Ru₂GeAl in P4/mmm, fixed Ru₂GeSn cell by DFT (r2SCAN) -> nearest-neighbor distance averaged over all atoms 2.679 Å, average of the 14 shortest interatomic distances from the Al site 2.895 Å
Cs₂ThBr₅I in I4mm, -1.6% [100] uniaxial strain by PET-MAD-S 1.6 (machine-learned potential) -> V/N 41.0 Å³ per atom
TiPdGeSi in Pmn2₁ by hybrid DFT (HSE06) -> formation energy per atom -0.49 eV atom⁻¹
rock-salt BaO in Fm-3m, at 2 GPa by HSEsol -> calculated E_gap 3.14 eV; vs measured: BaO (NaCl structure, Fm-3m) at ambient pressure: band gap 3.98 eV (2 K, direct, at X)
kesterite Cu2ZnSnSe4 in I-4, at 6 GPa by DFT (r2SCAN) -> relative change in volume ΔV/V0 -7.450 %
KSnS3 in P-1, -4.5% biaxial strain in the (001) plane by DFT-PBEsol (remark: without LO-TO splitting) -> maximum zone-center phonon frequency (no LO-TO splitting) 469 cm-1
bismuthinite (bismuth sulphide), ε_biax = +1.5% in the (100) plane by GW (G0W0 from r2SCAN) -> calculated minimum direct band gap 1.934 eV; vs measured: Bi2S3 (Pnma): smallest direct gap 1.7 eV (electrodeposited film)
Na2CsNbO4 in I-42m by HISS -> lowest ω_opt(Γ) (< 0 if imaginary) 95.70 cm-1
Sr₂MgSb₂ in Cmc2₁, -1.6% [001] uniaxial strain by hybrid DFT (HSE06) -> calculated minimum direct band gap 1.586 eV, strain energy Es 0.724 meV per atom, uniaxial stress (tension positive) -0.415 GPa
NaIrTe2 in P63/mmc by MS1 -> calculated minimum direct band gap 0.809 eV
NbIrCo₂ in P4/mmm, ε_biax = +1.6% in the (110) plane by DFT (LDA) -> calculated E_gap 0.00 eV
Sr2ScO3H in I4mm by DFT-PBEsol (remark: doubtful) -> hole effective mass (harmonic mean over directions) 2.279 m_0
Y₆Co₄NiPd in I4/mmm by HISS -> magnetic moment 0.21 μB per atom
SrCa₄Bi₂O₂ in Pmm2 by MACE-MPA-0 (machine-learned potential) -> B0 45 GPa
Ba₂V₂Se₂OF₂ in I4/mmm, -0.75% [100] uniaxial strain by SevenNet-0 (machine-learned potential) (remark: not the ground state) -> lowest ω_opt(Γ) (< 0 if imaginary) -201.5 cm-1
Ag₃BiTe₄ in I-42m by PET-OMAD-S (machine-learned potential) -> formation energy per atom 0.05 eV atom⁻¹
ordered VSe₁.₅Te₀.₅ in P-6m2, fixed Mo₂Se₃Te cell by rVV10 -> magnetic moment 0.32 μB per atom
ScGa₂ in P6/mmm by DFT-PBEsol -> formation energy per atom -0.60 eV atom⁻¹
CaTiCu2Ge in I-4m2, on the lattice of CaTiIr2Ge by HISS -> density of states within about 0.2 eV of the Fermi energy 0.312 states/eV per atom
InAl3N2As2 in Cm by DFT (r2SCAN) -> density of states within about 0.2 eV of the Fermi energy 0.088 states/eV per atom
ordered CdS₀.₅Se₀.₅ in I4₁/amd, ε_biax = -1.5% in the (001) plane by DFT-PBEsol -> calculated E_gap 0.00 eV
Y₂Co₂Cu in Immm by v2-sregTM -> magnetic moment 0.12 μB per atom
magnesium metavanadate in C2/m, under 4 GPa pressure by DFT-PBEsol -> V/N 10.5 Å³ per atom; vs measured: MgV2O6 (C2/m) at ambient pressure: volume 11.28 Å³/atom (diffraction)
Ca₂AgMg in Amm2 by DFT-PBEsol -> density of states within about 0.2 eV of the Fermi energy 0.723 states/eV per atom, average Fermi velocity 4.903 10⁵ m/s, G_VRH 11.53 GPa, E_Hill 30.66 GPa, Poisson's ratio νH in the Hill approximation 0.330, speed of sound (longitudinal, polycrystalline) 3.840 km/s